Computed values

Ca2PdAu3In2 (space group P3m1), neutral Ca vacancy (14-fold site), 32-atom cell by DFT (PBEsol) => density of states N(E) averaged over approximately EF ± 0.4 eV 0.435 states/eV per atom
IrRhPd (space group P-3m1) by DFT (PBEsol) => density of states N(E) averaged over approximately EF ± 0.4 eV 1.233 states/eV per atom
BaFeNiP2 (space group C2), neutral Ba vacancy, 30-atom cell by GAM => density of states N(E) averaged over approximately EF ± 0.4 eV 0.562 states/eV per atom, total spin moment ms of the cell 0.000 μB, largest local magnetic moment (spin contribution) 2.283 μB
HfGa2-type TiAl2, Li_Ti center, substitution level 1/8 by BEEF-vdW => density of states N(E) averaged over approximately EF ± 0.4 eV 0.456 states/eV per atom
ScRuPb2O6 (space group P21/c) by DFT (PBEsol) (remark: not the ground state) => density of states N(E) averaged over approximately EF ± 0.4 eV 0.345 states/eV per atom, spin polarization near EF 8.71 %, largest local magnetic moment (spin contribution) 1.248 μB
tetragonal TaRuPd2 (space group P4/mmm), Fe_Ru center, substitution level 1/8 by HSE03 => density of states N(E) averaged over approximately EF ± 0.4 eV 0.391 states/eV per atom, spin polarization near EF -19.23 %, total spin moment ms of the cell 4.553 μB, largest local magnetic moment (spin contribution) 3.345 μB
tetragonal Y2Pt3CuGe4 (space group P-4m2), Cu_Y[0] center, 30 atoms per supercell by r²SCAN+SOC => density of states N(E) averaged over approximately EF ± 0.4 eV 0.407 states/eV per atom
1T-ZrTe2 (space group P-3m1), Re_Zr center, substitution level 1/9 by HSE06 hybrid DFT => density of states N(E) averaged over approximately EF ± 0.4 eV 0.182 states/eV per atom, spin polarization near EF -21.35 %, largest local magnetic moment (spin contribution) 2.315 μB
tetragonal Ta2Mo (space group I4/mmm), H_i[0] center, 27 atoms per supercell by r²SCAN+SOC => density of states N(E) averaged over approximately EF ± 0.4 eV 0.833 states/eV per atom
tetragonal LaYPd2 (space group P4/mmm), Pt_Pd center, substitution level 1/16 by r2SCAN meta-GGA => density of states N(E) averaged over approximately EF ± 0.4 eV 0.732 states/eV per atom
monoclinic IrNi2InB (space group P2/m), P_B center, substitution level 1/6 by DFT (PBEsol) => density of states N(E) averaged over approximately EF ± 0.4 eV 0.472 states/eV per atom
tetragonal La2AgBi (space group P4/mmm), V_La[0] center, 32 atoms per supercell by HSE06 hybrid DFT => density of states N(E) averaged over approximately EF ± 0.4 eV 0.685 states/eV per atom
rhombohedral Y3Ag2Al7 (space group R-3m), Zr_Y center (20-fold site), 16.7% Zr doping by HSE06 hybrid DFT => density of states N(E) averaged over approximately EF ± 0.4 eV 0.276 states/eV per atom
monoclinic SrCa5Ag6 (space group P2/m), V_Ag[0] center (next to 6 Ag, 6 Ca and 2 Sr), 24 atoms per supercell by r²SCAN+rVV10 => density of states N(E) averaged over approximately EF ± 0.4 eV 0.666 states/eV per atom
rhombohedral Ti2S3 (space group R-3) by HSE06 hybrid DFT => density of states N(E) averaged over approximately EF ± 0.4 eV 0.368 states/eV per atom
monoclinic SrYZn2Ga2 (space group C2/m) by WC => density of states N(E) averaged over approximately EF ± 0.4 eV 0.390 states/eV per atom
WAl12 (space group Im-3) by r²SCAN+SOC => density of states N(E) averaged over approximately EF ± 0.4 eV 0.310 states/eV per atom
monoclinic Ru5Rh (space group C2/m) by DFT (PBEsol) => density of states N(E) averaged over approximately EF ± 0.4 eV 0.869 states/eV per atom
tetragonal PtIn6 (space group P4/mmm) by DFT-LDA => density of states N(E) averaged over approximately EF ± 0.4 eV 0.452 states/eV per atom
Ta3W (space group P4/mmm), neutral N interstitial, 32-atom cell by MS1 => density of states N(E) averaged over approximately EF ± 0.4 eV 0.941 states/eV per atom
orthorhombic CaMg5Ga2 (space group Immm), Si_Ga center, substitution level 1/6 by HSE06 hybrid DFT => density of states N(E) averaged over approximately EF ± 0.4 eV 0.306 states/eV per atom
trigonal TaW3Se6Te2 (space group P3m1), Sb_Te center (next to 3 Ta), substitution level 1/6 by optB88-vdW => density of states N(E) averaged over approximately EF ± 0.4 eV 0.237 states/eV per atom
hexagonal V2ZnN (space group P63/mmc) by rev-vdW-DF2 => density of states N(E) averaged over approximately EF ± 0.4 eV 0.679 states/eV per atom
hexagonal Mn3Ge, Na_Mn center, substitution level 1/18 by HSE06 hybrid DFT => density of states N(E) averaged over approximately EF ± 0.4 eV 0.461 states/eV per atom, spin polarization near EF -51.24 %, total spin moment ms of the cell 68.56 μB, largest local magnetic moment (spin contribution) 4.189 μB
rhombohedral MnFeBr4 (space group R-3m) by r²SCAN+rVV10 (remark: doubtful: the run may have ended in a false, metastable or unconverged electronic or spin state) => density of states N(E) averaged over approximately EF ± 0.4 eV 0.374 states/eV per atom, spin polarization near EF -99.99 %
Ga7Al3 (space group P-1), neutral Ga-on-Al antisite (next to 2 Al and 10 Ga), 30-atom cell by r2SCAN meta-GGA (remark: doubtful) => density of states N(E) averaged over approximately EF ± 0.4 eV 0.330 states/eV per atom
cubic Pt7Cu (space group Fm-3m), Co_Cu center, substitution level 1/4 by DFT (PBEsol) (remark: doubtful) => density of states N(E) averaged over approximately EF ± 0.4 eV 1.194 states/eV per atom, total spin moment ms of the cell 4.18 μB, largest local magnetic moment (spin contribution) 2.205 μB
rutile VO2 (space group P42/mnm), Si substituting for O, 25% Si by WC => density of states N(E) averaged over approximately EF ± 0.4 eV 0.550 states/eV per atom, spin polarization near EF 20.93 %, total spin moment ms of the cell 1.869 μB, largest local magnetic moment (spin contribution) 0.962 μB
hexagonal CoPd3 (space group P63/mmc) by r2SCAN meta-GGA => density of states N(E) averaged over approximately EF ± 0.4 eV 1.060 states/eV per atom, spin polarization near EF -61.41 %, largest local magnetic moment (spin contribution) 2.300 μB, mixing energy relative to Co and Pd in the P63/mmc structure -12.86 meV atom⁻¹ [experiment: CoPd3 (alloy, Fm-3m): ordered moment 2 μB (for Co, neutron diffuse scattering)]
tetragonal TiMnPd14 (space group P4/mmm), H_i[0] center, 32 atoms per supercell by DFT (PBEsol) => density of states N(E) averaged over approximately EF ± 0.4 eV 1.024 states/eV per atom, spin polarization near EF 0.47 %, total spin moment ms of the cell 9.123 μB, largest local magnetic moment (spin contribution) 3.833 μB
trigonal Mn2Fe5Co (space group P3m1), Zn_Mn center (next to 6 Fe and 6 Mn), 12.5% Zn doping by r2SCAN meta-GGA => density of states N(E) averaged over approximately EF ± 0.4 eV 0.882 states/eV per atom, spin polarization near EF -67.49 %, total spin moment ms of the cell 88.43 μB, largest local magnetic moment (spin contribution) 3.597 μB
cubic V6PtIn (space group Pm-3) by r²SCAN+D3(BJ)+SOC => density of states N(E) averaged over approximately EF ± 0.4 eV 1.141 states/eV per atom